DFT results

Q: What does rVV10 give for a sheet of 1T-palladium diselenide in P-3m1 (number of layers: 3)?
A: The theoretical band gap is 0.00 eV.
Measurements on PdSe2 (puckered pentagonal layered, Pbca) find a band gap of 0.77 eV (few layers, film, 8 layers, 300 K, optical absorption).

Q: What does AM05 give for SnAlNb6 in Pm-3 (remark: doubtful: it includes the strain energy of another functional's geometry)?
A: The energy of formation is -0.20 eV/atom.

Task: estimate the GGA-PBEsol result for Cd2SnCaO4 in Pmm2.
Answer: mean electronic relative permittivity 5.626 and long-wavelength refractive index (mean over directions) 2.372

Q: What does optB88-vdW give for Sn substituting for Al (site 3 of 3) in In2GaAl3N6 in Pm (1 in 6)?
A: The theoretical widest gap near the Fermi level is 1.041 eV and the theoretical gap between filled and empty levels is 0.000 eV.

Q: What does BEEF-vdW give for the (11-20) surface of Sc2BiTe in R-3m (4.2 Å film)?
A: The surface energy is 0.63 J/m2.

Q: What does r2SCAN meta-GGA give for the Al4Ni3Rh(110) surface in P4/mmm (4.1-Å-thick slab)?
A: The mean distance to the nearest neighbour is 2.456 Å, the distance between the film's outermost nuclei is 2.200 Å and the shortest distance between two atoms is 2.437 Å.

Q: What does PET-OMat-S (machine-learned potential) give for the L1₂-ordered AgPt3(311) surface (7.1-Å-thick slab)?
A: The surface energy is 1.61 J/m2.

Q: What does r2SCAN meta-GGA give for P substituting for N in Ta2CN in P-3m1 (1 in 8)?
A: The density of states within about 0.4 eV of the Fermi level is 0.399 states/eV per atom.

Q: What does DFT-LDA give for Ge substituting for Al in MoCuAl4 in I4/mmm (1 in 16)?
A: The density of states within about 0.4 eV of the Fermi level is 0.213 states/eV per atom.

Task: estimate the r2SCAN meta-GGA result for Ga2AlIn3Sb6 in P31m.
Answer: density 5.353 g/cm³, mean distance to the nearest neighbour 2.710 Å, lattice constant a 7.751 Å, lattice constant c 7.401 Å, mean distance from Ga to its 4 nearest neighbours 2.701 Å and mean distance from Al to its 4 nearest neighbours 2.715 Å

Task: estimate the DFT-LDA result for the PdNa2Se2(100) surface in Cmc21 (3.7-Å-thick slab).
Answer: theoretical smallest direct gap 1.178 eV

Task: estimate the HSEsol+SOC result for Zr substituting for Nb in β-Nb2C in P-31m (1 in 18).
Answer: density of states within about 0.4 eV of the Fermi level 0.372 states/eV per atom

Task: estimate the PET-OMat-S (machine-learned potential) result for Ga5CoRh4 in P4/mmm.
Answer: shear modulus (Hill average) 60.09 GPa, Young's modulus (Hill average) 161.5 GPa, elastic constant C11 235.1 GPa, elastic constant C12 140.1 GPa, elastic constant C13 140.7 GPa and elastic constant C33 238.1 GPa

Task: estimate the GGA-PBEsol result for the IrZrAs(100) surface in Imm2 (8.3-Å-thick slab).
Answer: surface energy 1.91 J/m2

Q: What does SOGGA give for neutral hydrogen in an interstitial position (H_i) in HgCd2MgS4 in Pm (32 atoms/cell)?
A: The theoretical widest gap near the Fermi level is 0.964 eV and the theoretical gap between filled and empty levels is 0.000 eV.

Q: What does EAM (force field) give for Ni2CuTi5 in I4/mmm?
A: The shear modulus (Hill average) is 32.23 GPa, the Young's modulus (Hill average) is 88.49 GPa, the highest zone-centre vibration of the computed cell is 359.4 cm⁻¹, the Poisson's ratio (Hill average) is 0.373, the longitudinal speed of sound in a polycrystal is 5.277 km/s and the transverse speed of sound in a polycrystal is 2.377 km/s.

Task: estimate the GGA-PBEsol result for the ZnNi4(100) surface in I4/m (8.3-Å-thick slab).
Answer: work function 4.62 eV

Q: What does PET-OMat-S (machine-learned potential) give for ZnSc6Se5 in C2/m?
A: The volume is 20.7 Å³/atom.

Q: What does DFT-LDA give for the GaIn4As4Sb(100) surface in I-4m2 (6.5-Å-thick slab) (remark: doubtful: the gap is so narrow that the bands may be crossed or inverted)?
A: The theoretical smallest direct gap is 0.370 eV.

Q: What does r2SCAN meta-GGA give for AgNi4La2Sb3 in P-4m2?
A: The lattice constant a is 4.431 Å, the lattice constant c is 10.04 Å, the density is 8.303 g/cm³, the mean distance to the nearest neighbour is 2.672 Å and the mean distance from Ag to its 4 nearest neighbours is 2.543 Å.

Task: estimate the HISS result for an indium atom occupying a tin lattice site (InSn) in NiAs-type CuSn in P63/mmc (25% In-doped).
Answer: density of states within about 0.4 eV of the Fermi level 0.245 states/eV per atom

Q: What does GGA-PBEsol give for the NiHf2C(110) surface in Cmcm (16.4-Å-thick slab)?
A: The work function is 3.45 eV.

Task: estimate the HSE06 hybrid DFT result for the Cu5Pt4(001) surface in I4/mmm (7.6-Å-thick slab).
Answer: density of states within about 0.2 eV of the Fermi level 0.514 states/eV per atom

Task: estimate the HSE06 hybrid DFT result for the In4PdY5(101) surface in P4/mmm (6.9-Å-thick slab) (remark: doubtful: it includes the strain energy of another functional's geometry).
Answer: surface energy 1.13 J/m2